DFT results

According to DFT-PBEsol, a sheet of Sn2SSe (on the lattice of Pb2SSe) (remark: without LO-TO splitting) has a maximum zone-center phonon frequency (no LO-TO splitting) of 279 cm-1.

At the DFT-r2SCAN level, Hf3Ta2S6Se4 (P3m1) shows a calculated bandgap of 0.00 eV.

At the DFT (LDA) level, wurtzite MgO (P63mc) (on the lattice of ZnO) shows a bulk elastic modulus of 136 GPa. Measurements on unstrained MgO (periclase, Fm-3m) find a bulk modulus of 163 GPa.

According to DFT-PBE, cesium metaniobate (P4mm) has a volume of 18.5 A^3/atom. When CsNbO3 (P21/c) is measured, the volume is 18.67 Å³/atom (diffraction).

At the DFT-PBE level, Co2NiB (Pnma) shows an a-axis lattice constant of 5.215 Å, a b of 6.604 Å and a lattice constant c of 4.350 Å.

According to DFT-PBE, ordered Hf0.75Zr0.25O2 (I-42m) (-1% biaxial strain in the (001) plane) has a hole effective mass (harmonic mean over directions) of 1.250 mₑ, a strain energy of 4.215 meV/atom and a direction-averaged in-plane stress σip (positive for tension) of -5.731 GPa.

At the DFT-PBE level, ordered Cd0.5Zn0.5Te (P3m1) (-3% uniaxial strain along [11-20]) shows a volume of 32.4 A^3/atom.

According to DFT-PBE, Nb2WMo (Pmm2) (+1% biaxial strain in the (001) plane) has a density of states within about 0.2 eV of the Fermi energy of 0.645 states/eV per atom, a strain energy of 3.067 meV/atom and a direction-averaged in-plane stress σip (positive for tension) of 3.078 GPa.